First-principles data

Crystal  Space group  Case  Method  Remark  Result  measured
B1 SrO  -  at 12 GPa  DFT (PBEsol)  without LO-TO splitting  top zone-centre optical mode 267 cm-1  SrO (Fm-3m) at ambient pressure: highest zone-centre phonon 227 cm⁻¹ (infrared dielectric response)
monoclinic Hf-Mn-Au compound HfMnAu4  #12  -  DFT (PBEsol)  -  lowest q = 0 optical phonon frequency ν_opt (minus sign if imaginary) 67.90 cm-1  -
YZrF6  Fm-3m  +1% uniaxial strain along [110]  OFR2  -  density of electronic states g(E) within roughly 0.2 eV on either side of the Fermi level 0.953 states/eV per atom  -
tetragonal FePdOTe  #129  -0.5% uniaxial strain along [110]  r2SCAN meta-GGA  doubtful: it relaxed to a cell whose proportions differ from the given one's by over 8%  density of electronic states g(E) within roughly 0.2 eV on either side of the Fermi level 0.433 states/eV per atom; spin polarization near EF -29.92 %; maximum local spin moment 3.719 μ_B; elastic strain energy 0.316 meV/atom; longitudinal stress in uniaxial tension (+) or compression (−) -1.110 GPa  -
orthorhombic W-Au compound WAu3  #47  -  optB86b-vdW  -  calculated electronic band gap 0.00 eV  -
tetragonal Nb-W-V compound NbW5V2  #139  -  r2SCAN meta-GGA  -  volume per atom 15.4 Å^3/atom  -
Hf2Se  P63/mmc  -  BEEF-vdW  -  density of electronic states g(E) within roughly 0.2 eV on either side of the Fermi level 0.382 states/eV per atom  -
cubic titanium silver selenide (TiAg3Se4)  #215  -  MACE-MPA-0 (machine-learned potential)  -  shear modulus (VRH average) 7.61 GPa; Young's modulus E in the Hill approximation 19.56 GPa; elastic constant C11 28.37 GPa; elastic constant C12 8.64 GPa; elastic constant C44 6.39 GPa; Poisson's ratio (Hill) 0.286  -
rhombohedral PbGe3O8  #148  -  DFT (PBEsol)  -  E_form -1.39 eV/atom  -
hexagonal sodium copper selenide (NaCuSe)  #187  -  r2SCAN meta-GGA  -  calculated minimum direct band gap 0.425 eV  -
triclinic strontium yttrium fluoride (SrYF5)  #2  -  HISS  -  calculated electronic band gap 8.88 eV  -
monoclinic Zn3PbTeSe3  #6  -  DFT (PBEsol)  -  transverse sound velocity vt of the polycrystalline aggregate 1.433 km/s; Debye characteristic temperature from elastic data 161.8 K  -
trigonal Pb4SiGe3  #156  -1.5% biaxial strain in the (10-10) plane  DFT (PBEsol)  -  calculated electronic band gap 0.00 eV  -
trigonal MoHfSi2C4  #156  -2% biaxial strain in the (0001) plane  r2SCAN meta-GGA  -  lowest q = 0 optical phonon frequency ν_opt (minus sign if imaginary) 18.33 cm-1  -
monoclinic HfLaSrBaO6  #8  -  HSE06 hybrid DFT  doubtful: the cell and its end members may not have kept one structure  alloy formation enthalpy from the C2/m parent compounds Ba2LaHfO6 and Sr2LaHfO6 3.351 meV/atom  -
Ru7Al  Fm-3m  -  r2SCAN meta-GGA  -  e-ph coupling constant 0.970; electronic mean free path at room temperature 2.926 nm  -